First-principles data

At the PET-OMAD-S (machine-learned potential) level, trigonal Te (-1.5% (10$\bar{1}$0) biaxial strain) shows an average volume per atom of 31.4 Å3/atom. In the lab, unstrained Te (P3221) shows a volume of 33.77 Å³/atom (diffraction).

At the WC level, hafnium molybdenum niobium nitride (HfMo$_{2}$Nb$_{2}$N$_{5}$) (I4mm, tetragonal) (remark: doubtful) shows an electronic DOS in a window of about ±0.2 eV centered on the Fermi energy of 0.408 states/eV per atom.